According to r2SCAN+rVV10, NaIrSe$_{2}$ [R-3m] has a theoretical least direct gap of 1.18 eV.
According to HSE, CuInSeS [Pmm2] has a theoretical least direct gap of 0.89 eV. Measurements on CuInSeS (alloy, I-42d) find a band gap of 1.2 eV.
According to r²SCAN, ScIrSeS$_{2}$ [Pnma] has a theoretical least direct gap of 1.30 eV and a theoretical band gap with spin-orbit coupling of 1.17 eV.
At the HSE level, ScNb$_{3}$O$_{6}$ [P6$_{3}$/mcm] shows a theoretical least direct gap of 1.66 eV and a density of 5.93 g/cm³.
At the r2SCAN+rVV10 level, Mg2Sb3(BF4)4F9 [P3] shows a theoretical least direct gap of 5.91 eV.
At the r²SCAN level, KHf$_{2}$SbSe$_{6}$ [P-31m] shows a theoretical least direct gap of 2.09 eV.
At the r2SCAN+rVV10 level, Fe2RuS6 [P-3] shows a theoretical least direct gap of 0.93 eV.
At the HSE level, Cd$_{2}$Hf(CN$_{2}$)N$_{2}$ [P-3m1] shows a theoretical least direct gap of 1.36 eV.
According to HSE, LiAlSi$_{3}$As$_{4}$ [Pmc2$_{1}$] has a theoretical least direct gap of 1.15 eV.
At the HSE level, CdGeSe3 [C2221] shows a theoretical least direct gap of 2.40 eV.
At the HSE level, CdZnTeS [Cc] shows a theoretical least direct gap of 1.90 eV, a density of 5.21 g/cm³ and an energy above competing phases of 78 meV/atom.
At the HSE level, CoIr$_{2}$SeS$_{3}$ [R-3m] shows a theoretical least direct gap of 1.40 eV.
At the r2SCAN+U level, CuMg$_{5}$O$_{6}$ [C2] shows a theoretical least direct gap of 1.80 eV.
According to HSE, LiGe$_{3}$N$_{4}$ [Aea2] has a theoretical least direct gap of 3.94 eV.
At the HSE level, Ca$_{3}$SbBO$_{3}$ [P6$_{3}$/mmc] shows a theoretical least direct gap of 3.22 eV and a theoretical band gap with spin-orbit coupling of 2.72 eV.
At the r2SCANh level, MgGeTe$_{2}$ [P3m1] shows a theoretical least direct gap of 2.29 eV and a density of 4.72 g/cm³.
According to HSE, CdAl$_{2}$S$_{4}$ [Pc] has a theoretical least direct gap of 4.00 eV. In the lab, CdAl2S4 (I-4) shows a band gap of 3.82 eV (single crystal, 295 K, transmittance and reflectance).
At the HSE level, SrSe$_{3}$ [P4/n] shows a theoretical least direct gap of 2.06 eV.
According to r2SCAN0, CaCd$_{2}$(O$_{2}$)$_{3}$ [Pbca] has a theoretical least direct gap of 4.60 eV, a density of 5.33 g/cm³ and an energy above competing phases of 160 meV/atom.
At the r2SCANh level, BaSrW$_{2}$O$_{2}$N$_{4}$ [Pc] shows a theoretical least direct gap of 1.93 eV, a theoretical band gap with spin-orbit coupling of 1.90 eV, a density of 8.24 g/cm³ and an energy above competing phases of 22 meV/atom.
At the HSE level, In$_{3}$Ga$_{9}$O$_{17}$ [P6$_{3}$/mmc] shows a theoretical least direct gap of 2.95 eV and a theoretical band gap with spin-orbit coupling of 2.47 eV.
According to HSE, Rb$_{2}$BiTaO$_{6}$ [Fm-3m] has a theoretical least direct gap of 2.00 eV, a density of 7.91 g/cm³ and an energy above competing phases of 87 meV/atom.
According to HSE, KBe$_{4}$AlAsP$_{3}$ [Imm2] has a theoretical least direct gap of 1.44 eV.
At the HSE level, GaS [P2/m] shows a theoretical least direct gap of 2.79 eV. When GaS (phase not stated) is measured, the smallest direct gap is 3.05 eV (single crystal, 77 K).
According to HSE, YZnPO [R-3m] has a theoretical least direct gap of 2.07 eV, a theoretical band gap with spin-orbit coupling of 1.99 eV, a density of 5.07 g/cm³ and an energy above competing phases of -26 meV/atom.
According to r2SCANh, ScTaO$_{4}$ [I4$_{1}$/a] has a theoretical least direct gap of 4.06 eV, a density of 6.80 g/cm³ and an energy above competing phases of 28 meV/atom.
According to HSE, PbHfO$_{4}$ [P2$_{1}$2$_{1}$2] has a theoretical least direct gap of 2.99 eV, a density of 9.70 g/cm³ and an energy above competing phases of 36 meV/atom.
According to r2SCAN+U, Bi$_{17}$W$_{3}$O$_{33}$ [P1] has a theoretical least direct gap of 1.41 eV.
At the HSE level, KTa$_{2}$Co$_{2}$BiSb$_{2}$ [P3m1] shows a theoretical least direct gap of 0.97 eV.
At the HSE level, Li$_{2}$BiSbSe$_{2}$S$_{2}$ [R-3m] shows a theoretical least direct gap of 1.29 eV.
According to HSE, Pd6TeS8 [Fm-3m] has a theoretical least direct gap of 0.44 eV.
At the HSE level, rhombohedral GeSe [R3m] shows a theoretical least direct gap of 0.70 eV. In the lab, GeSe (Pnma) shows a smallest direct gap of 1.15 eV (single crystal, room-temperature absorption).